First-principles data

PET-OMAD-S (machine-learned potential) run on ordered LiTa0.5Nb0.5O3 (space group R3), +1% uniaxial deformation along [0001] finished: volume per atom = 10.5 Å3/atom
LDA run on GeSi2N4 (space group R3m) finished: volume per atom = 8.7 Å3/atom
PET-OMAD-S (machine-learned potential) run on Li2SnGa2As (space group P3m1) finished: volume per atom = 19.2 Å3/atom
LDA run on In2GaP3 (space group Imm2) finished: volume per atom = 23.1 Å3/atom
SevenNet-0+D3(BJ) (machine-learned potential) run on BC2N (space group Pmm2), -2.25% biaxial strain in the (100) plane finished: volume per atom = 5.6 Å3/atom
PBE run on SnPbTi2O6 (space group P4mm) finished: volume per atom = 14.1 Å3/atom
PBEsol run on InGaAs2 (space group Cm) finished: volume per atom = 25.4 Å3/atom
SevenNet-l3i5 (machine-learned potential) run on CdZrCSe (space group P3m1), +1% uniaxial deformation along [0001] finished: volume per atom = 24.0 Å3/atom
LDA run on Al3Ta3N8 (space group P-6), at 10 gigapascals finished: volume per atom = 12.9 Å3/atom
GFN1-xTB (tight binding) run on ordered Si3.5Ge0.5C3 (space group R3m), at 1.5 gigapascals finished: volume per atom = 12.9 Å3/atom
MEAM (force field) run on Co2Ni5 (space group Immm) finished: volume per atom = 11.0 Å3/atom
PBE run on silica (space group P6_222), at 2.5 gigapascals finished: volume per atom = 14.0 Å3/atom [lab value: SiO2 (P6222) at ambient pressure: volume = 13.23 Å³/atom (diffraction)]
PBEsol run on ordered AlP0.25As0.75 (space group P-43m), +1% uniaxial deformation along [001] finished: volume per atom = 22.3 Å3/atom
optB88-vdW run on tantala (space group C2/m) finished: volume per atom = 13.4 Å3/atom [lab value: Ta2O5 (Pmmm): volume = 12.73 Å³/atom (diffraction)]
PET-MAD-S 1.6 (machine-learned potential) run on rock salt titanium nitride finished: volume per atom = 9.5 Å3/atom [lab value: volume = 9.51 Å³/atom (diffraction)]
LDA run on SbTe4 (space group P4/mcc) finished: volume per atom = 30.9 Å3/atom
PBE run on IrPdSi2 (space group Pmm2) finished: volume per atom = 14.1 Å3/atom
rigid-ion Morse (force field) run on titanium orthosilicate (space group I4_1md) finished: volume per atom = 9.4 Å3/atom
PET-OMat-S (machine-learned potential) run on BCT-zinc oxide, -0.75% uniaxial deformation along [100] finished: volume per atom = 13.0 Å3/atom [lab value: unstrained ZnO (P63mc): volume = 11.90 Å³/atom (293 K, diffraction)]
CHGNet 0.3.0+D3(BJ) (machine-learned potential) run on Cs2ScAgCl6 (space group P4/mmm), ordered P4/mmm structure with 33% unlike-atom pairs finished: volume per atom = 29.3 Å3/atom
PET-OMat-S (machine-learned potential) run on Ru5Cu2Al3 (space group P2/m), at 10 gigapascals finished: volume per atom = 12.7 Å3/atom
PBE run on RhNiAs (space group P4/nmm) finished: volume per atom = 13.7 Å3/atom [lab value: volume = 13.05 Å³/atom (diffraction)]
PET-OMat-S (machine-learned potential) run on monoclinic cobalt monogermanide, (001)-plane biaxial strain: -2.4% finished: volume per atom = 13.0 Å3/atom
MACE-MPA-0 (machine-learned potential) run on SrAl2HfO6 (space group P-3m1) finished: volume per atom = 12.2 Å3/atom